{"formula": "skutterudite Rh2Ge3Se3", "xc": "DFT (r2SCAN)", "calculated direct-gap volume deformation potential aV [eV]": -2.27, "incompressibility K [GPa]": 110}
{"formula": "C5H9N2O8Y", "sg": "C2221", "xc": "r²SCAN+rVV10", "calculated direct-gap volume deformation potential aV [eV]": 0.52, "incompressibility K [GPa]": 40.8}
{"formula": "C12H26S2", "sg": "P-1", "xc": "r²SCAN+rVV10", "calculated direct-gap volume deformation potential aV [eV]": 1.67, "incompressibility K [GPa]": 11.2}
{"formula": "ZnS2O7 (zinc disulfate)", "sg": "P-1", "xc": "DFT (r2SCAN)", "calculated direct-gap volume deformation potential aV [eV]": -4.14, "incompressibility K [GPa]": 26.4}
{"formula": "Al2HfO5", "sg": "Cmcm", "xc": "DFT (r2SCAN)", "calculated direct-gap volume deformation potential aV [eV]": -3.99, "incompressibility K [GPa]": 175}
{"formula": "K2Zn(SO4)2·6H2O", "sg": "P21/c", "xc": "DFT (r2SCAN)", "calculated direct-gap volume deformation potential aV [eV]": -4.00, "incompressibility K [GPa]": 28.1}
{"formula": "BeCr2O4", "sg": "Pnma", "xc": "r²SCAN+U", "calculated direct-gap volume deformation potential aV [eV]": -2.06, "d ln M/d ln V": 0.24, "incompressibility K [GPa]": 221}
{"formula": "Rb2AgBi", "sg": "Cmcm", "xc": "r²SCAN+rVV10", "calculated direct-gap volume deformation potential aV [eV]": -2.73, "incompressibility K [GPa]": 16.9}
{"formula": "SrSn2F6", "sg": "C2/c", "xc": "DFT (r2SCAN)", "calculated direct-gap volume deformation potential aV [eV]": 0.07, "incompressibility K [GPa]": 23.2}
{"formula": "Bi6SeO12", "sg": "R-3", "xc": "DFT (r2SCAN)", "calculated direct-gap volume deformation potential aV [eV]": 1.99, "incompressibility K [GPa]": 72.3}
{"formula": "HoWO4Cl", "sg": "C2/m", "xc": "DFT (r2SCAN)", "remark": "4f levels left out", "calculated direct-gap volume deformation potential aV [eV]": -0.95, "incompressibility K [GPa]": 79.7}
{"formula": "Cu2ZrF8", "sg": "I222", "xc": "DFT (r2SCAN)", "calculated direct-gap volume deformation potential aV [eV]": 4.52, "d ln M/d ln V": 0.00, "incompressibility K [GPa]": 19.7}
{"formula": "Ba4ZrV3O12", "sg": "C2", "xc": "r²SCAN+U", "calculated direct-gap volume deformation potential aV [eV]": 1.16, "d ln M/d ln V": 1.05, "incompressibility K [GPa]": 122}
{"formula": "NiTe6O13", "sg": "R-3", "xc": "r²SCAN+U", "calculated direct-gap volume deformation potential aV [eV]": 0.29, "d ln M/d ln V": 0.01, "incompressibility K [GPa]": 50.6}
{"formula": "AlAsO4", "sg": "I-4", "xc": "DFT (r2SCAN)", "calculated direct-gap volume deformation potential aV [eV]": -2.30, "incompressibility K [GPa]": 22.2, "measured": "AlAsO4 (trigonal, P3121): bulk modulus = 36 GPa"}
{"formula": "sarcopside-type nickel phosphate", "sg": "P21/c", "xc": "r²SCAN+U", "calculated direct-gap volume deformation potential aV [eV]": -1.92, "d ln M/d ln V": 0.04, "incompressibility K [GPa]": 109}
{"formula": "ErPO4 (erbium phosphate)", "sg": "I41/amd", "xc": "DFT (r2SCAN)", "remark": "4f levels left out", "calculated direct-gap volume deformation potential aV [eV]": -8.02, "incompressibility K [GPa]": 158, "measured": "bulk modulus = 168 GPa"}
{"formula": "Li2SeO4·H2O", "sg": "P21", "xc": "DFT (r2SCAN)", "calculated direct-gap volume deformation potential aV [eV]": -2.18, "incompressibility K [GPa]": 22.0}
{"formula": "La3BiSn4O14", "sg": "R-3m", "xc": "DFT (r2SCAN)", "calculated direct-gap volume deformation potential aV [eV]": -9.14, "incompressibility K [GPa]": 173}
{"formula": "Hf(AsO4)F", "sg": "C2/m", "xc": "DFT (r2SCAN)", "calculated direct-gap volume deformation potential aV [eV]": -7.38, "incompressibility K [GPa]": 125}
{"formula": "GaAl2N3", "sg": "Cc", "xc": "DFT (r2SCAN)", "calculated direct-gap volume deformation potential aV [eV]": -8.22, "incompressibility K [GPa]": 206}
{"formula": "C6H10N4O8S2Zn", "sg": "P-1", "xc": "r²SCAN+rVV10", "calculated direct-gap volume deformation potential aV [eV]": 1.56, "incompressibility K [GPa]": 31.1}
{"formula": "CsFeBP2O8(OH)", "sg": "P21/c", "xc": "r²SCAN+U", "calculated direct-gap volume deformation potential aV [eV]": -1.96, "d ln M/d ln V": 0.00, "incompressibility K [GPa]": 35.5}
{"formula": "CaMnO3", "sg": "Pnma", "xc": "r²SCAN+U", "calculated direct-gap volume deformation potential aV [eV]": -4.25, "d ln M/d ln V": 0.54, "incompressibility K [GPa]": 194, "measured": "bulk modulus = 195 GPa (orthorhombic perovskite, 300 K, synchrotron powder XRD in diamond anvil cell)"}
{"formula": "Sr2SnTe4", "sg": "Ama2", "xc": "r²SCAN+rVV10", "calculated direct-gap volume deformation potential aV [eV]": 2.20, "incompressibility K [GPa]": 23.8}
{"formula": "CoCr2TiO6", "sg": "R3", "xc": "r²SCAN+U", "calculated direct-gap volume deformation potential aV [eV]": 0.71, "d ln M/d ln V": 0.24, "incompressibility K [GPa]": 215}
{"formula": "AgIn5Te8", "sg": "P-42m", "xc": "r²SCAN+rVV10", "calculated direct-gap volume deformation potential aV [eV]": -0.95, "incompressibility K [GPa]": 29.3}
{"formula": "monoclinic sodium azide", "xc": "DFT (r2SCAN)", "calculated direct-gap volume deformation potential aV [eV]": -1.54, "incompressibility K [GPa]": 20.3, "measured": "bulk modulus = 17.56 GPa (equation of state)"}
{"formula": "Mn5O8", "sg": "C2/m", "xc": "r²SCAN+U", "calculated direct-gap volume deformation potential aV [eV]": 2.45, "d ln M/d ln V": 0.32, "incompressibility K [GPa]": 155}
{"formula": "TeSe3O", "sg": "P1", "xc": "r²SCAN+rVV10", "calculated direct-gap volume deformation potential aV [eV]": 1.33, "incompressibility K [GPa]": 14.3}
{"formula": "WMo2Se6", "sg": "P3m1", "xc": "r²SCAN+rVV10", "calculated direct-gap volume deformation potential aV [eV]": -1.31, "incompressibility K [GPa]": 34.7}
{"formula": "TlB3O5", "sg": "C2/c", "xc": "DFT (r2SCAN)", "calculated direct-gap volume deformation potential aV [eV]": -2.55, "incompressibility K [GPa]": 52.1}